{"compound": "UCo2Si2", "space_group": "Fmmm", "system": "+3% biaxial strain in the (001) plane, other dimensions held", "method": "PBEsol", "average distance from each atom to its closest neighbor [Å]": 2.440, "d_min(Si–first shell) [Å]": 2.289, "longest Si–neighbour distance in the first coordination sphere [Å]": 2.419}
{"compound": "CrGeF4", "space_group": "C2/c", "method": "HSE06", "remark": "not the ground state", "largest local spin magnetic moment μ_spin [μB]": 3.299}
{"compound": "Sn2GeSi5", "space_group": "Cmm2", "method": "LAK", "remark": "doubtful: it includes the strain energy of another functional's geometry", "formation energy [eV atom⁻¹]": 0.2}
{"compound": "Ti3Ir", "space_group": "Fm-3m", "method": "HSE06", "remark": "not the ground state", "cell volume per atom [Å³ per atom]": 16, "experiment": "Ti3Ir (Pm-3n): volume = 15.64 Å³/atom (diffraction)"}
{"compound": "TcPt3O6", "space_group": "Cmmm", "system": "+3% biaxial strain in the (010) plane, other dimensions held", "method": "rev-vdW-DF2", "calculated band gap Eg [eV]": 0.0}
{"compound": "H2Mn2O3", "space_group": "P-3m1, #164", "method": "rev-vdW-DF2", "remark": "not the ground state", "elastic modulus C44 [GPa]": 14.50, "largest local spin magnetic moment μ_spin [μB]": 4.474, "VRH Poisson's ratio": 0.309}
{"compound": "CMo2N3Nb2", "space_group": "P3m1, #156", "system": "-1.2% [0001] uniaxial strain", "method": "MACE-MPA-0 (machine-learned potential)", "cell volume per atom [Å³ per atom]": 11}
{"compound": "AgAu3", "space_group": "I4/mmm, #139", "method": "r2SCAN", "density of states within about 0.2 eV of the Fermi energy [states/eV per atom]": 0.262, "average electron speed at the Fermi level [10⁵ m/s]": 12.86, "VRH shear modulus G [GPa]": 24.77, "E_VRH [GPa]": 70.17, "elastic modulus C11 [GPa]": 159.5, "elastic modulus C12 [GPa]": 129.5}